Computed values

Within HSE06 hybrid DFT, CuSbS3 (R-3) is found to have a calculated least direct gap of 0.93 eV.
PbZn2GeN4 (Pmn21) was studied in HSE06 hybrid DFT, where its calculated least direct gap equals 1.02 eV.
Within HSE06 hybrid DFT, InSbSe3 (Pnma) is found to have a calculated least direct gap of 1.79 eV and a calculated band gap with spin-orbit coupling of 1.55 eV. Experiment gives it a band gap of 0.92 eV (optical measurement).
Al4C2SeS (I-4) was studied in HSE06 hybrid DFT, where its calculated least direct gap equals 2.28 eV, its calculated band gap with spin-orbit coupling equals 2.24 eV, its density equals 3.20 g/cm³ and its energy above competing phases equals 8 meV/atom.
Within HSE06 hybrid DFT, LiGaGe-type lithium zinc antimonide is found to have a calculated least direct gap of 1.06 eV and a calculated band gap with spin-orbit coupling of 0.79 eV.
Within HSE06 hybrid DFT, AgAl3Sb2Te2 (P-4m2) is found to have a calculated least direct gap of 1.57 eV and a calculated band gap with spin-orbit coupling of 1.38 eV.
trigonal Bi2Ge2Te5 was studied in HSE06 hybrid DFT, where its calculated least direct gap equals 1.09 eV and its calculated band gap with spin-orbit coupling equals 0.19 eV.
magnesium antimonate (MgSb2O6) (P-31m) was studied in HSE06 hybrid DFT, where its calculated least direct gap equals 4.47 eV, its density equals 5.75 g/cm³ and its energy above competing phases equals 66 meV/atom. When MgSb2O6 (P42/mnm) is measured, the optical gap is 4.3 eV (powder, optical). When MgSb2O6 (byströmite, P42/mnm) is measured, the density is 5.99 g/cm³ (calculated from X-ray cell).
Within r2SCANh, Ba2InSbTe5 (Pnma) is found to have a calculated least direct gap of 1.53 eV, a calculated band gap with spin-orbit coupling of 1.31 eV, a density of 5.74 g/cm³ and an energy above competing phases of -4 meV/atom. As measured, Ba2InSbTe5 (orthorhombic) has a density of 6 g/cm³ (153 K, calculated from X-ray cell).
Within PBE0, Ti2Si2O7 (C2/m) is found to have a calculated least direct gap of 3.99 eV, a density of 3.62 g/cm³ and an energy above competing phases of 3 meV/atom.
Within HSE06 hybrid DFT, BiZrO4 (P-1) is found to have a calculated least direct gap of 2.26 eV and a calculated band gap with spin-orbit coupling of 2.26 eV.
Within HSE06 hybrid DFT, AgCuAl2S4 (I-42m) is found to have a calculated least direct gap of 2.62 eV and a calculated band gap with spin-orbit coupling of 2.60 eV.
ErPO4 (I41/amd) was studied in HSE06 hybrid DFT (remark: 4f levels left out), where its calculated least direct gap equals 8.09 eV and its calculated band gap with spin-orbit coupling equals 8.08 eV.
Within HSE06 hybrid DFT, NaGeSbO5 (C2/c) is found to have a calculated least direct gap of 4.18 eV and a calculated band gap with spin-orbit coupling of 4.19 eV.
Within HSE06 hybrid DFT, KLaZrO4 (P4/nmm) is found to have a calculated least direct gap of 5.13 eV.
Within HSE06 hybrid DFT, InCrO3 (Pnma) is found to have a calculated least direct gap of 3.32 eV and a calculated band gap with spin-orbit coupling of 3.06 eV.
Within HSE06 hybrid DFT, melilite-type Ba2ZnGe2O7 is found to have a calculated least direct gap of 5.19 eV, a calculated band gap with spin-orbit coupling of 5.05 eV, a density of 5.06 g/cm³ and an energy above competing phases of -20 meV/atom.
Within HSE06 hybrid DFT, orthorhombic lead(II) oxide is found to have a calculated least direct gap of 3.16 eV. Measurements on PbO (P4/nmm) find a smallest direct gap of 2.84 eV (300 K, optical absorption).
Within HSE06 hybrid DFT, MgB12C2 (Pm) is found to have a calculated least direct gap of 2.40 eV.
In4AsP3 (P-43m) was studied in HSE06 hybrid DFT, where its calculated least direct gap equals 1.15 eV and its calculated band gap with spin-orbit coupling equals 1.09 eV.
Within HSE06 hybrid DFT, SrCa2In6O12 (P-6) is found to have a calculated least direct gap of 3.49 eV, a calculated band gap with spin-orbit coupling of 3.49 eV, a density of 6.44 g/cm³ and an energy above competing phases of 26 meV/atom.
Ca4ZnO5 (R-3m) was studied in HSE06 hybrid DFT, where its calculated least direct gap equals 5.04 eV.
RbLa2CuW4O16 (P1) was studied in HSEsol, where its calculated least direct gap equals 3.03 eV, its calculated band gap with spin-orbit coupling equals 2.93 eV, its density equals 7.00 g/cm³ and its energy above competing phases equals 33 meV/atom.
silver aluminum sulfide (AgAlS2) (P3m1) was studied in HSEsol, where its calculated least direct gap equals 2.99 eV, its density equals 4.63 g/cm³ and its energy above competing phases equals 51 meV/atom. Measurements on AgAlS2 (I-42d) find a band gap of 3.13 eV (single crystal, room-temperature gap). Measurements on AgAlS2 (chalcopyrite, I-42d) find a density of 3.94 g/cm³.
Within HSE06 hybrid DFT, Al2GeTe (I-42d) is found to have a calculated least direct gap of 1.61 eV and a calculated band gap with spin-orbit coupling of 1.44 eV.
CuBe2GaTe4 (I-42m) was studied in HSE06 hybrid DFT, where its calculated least direct gap equals 2.30 eV.
silver thioarsenate (Ag3AsS4) (Pmn2_1) was studied in HSE06 hybrid DFT, where its calculated least direct gap equals 1.57 eV and its calculated band gap with spin-orbit coupling equals 1.56 eV.
NdZnPO (R-3m) was studied in HSE06 hybrid DFT (remark: 4f levels left out), where its calculated least direct gap equals 2.06 eV and its calculated band gap with spin-orbit coupling equals 1.97 eV.
Within HSE06 hybrid DFT, Mg2Si (Fm-3m) is found to have a calculated least direct gap of 2.54 eV, a density of 2.00 g/cm³ and an energy above competing phases of -68 meV/atom. Measurements on it find a smallest direct gap of 2.17 eV and a density of 2 g/cm³ (293 K, approximate value).
Within HSE06 hybrid DFT, CaGeF6 (R-3) is found to have a calculated least direct gap of 9.03 eV.
tricalcium aluminate (Ca3Al2O6) (R3) was studied in HSE06 hybrid DFT, where its calculated least direct gap equals 5.29 eV.
Within HSE06+D3, zinc-blende beryllium telluride is found to have a calculated least direct gap of 4.42 eV and a density of 5.33 g/cm³. In experiments on it, the smallest direct gap is 4.1 eV (zinc blende, 300 K, optical reflection) and the density is 5.09 g/cm³ (zincblende, calculated (X-ray) density).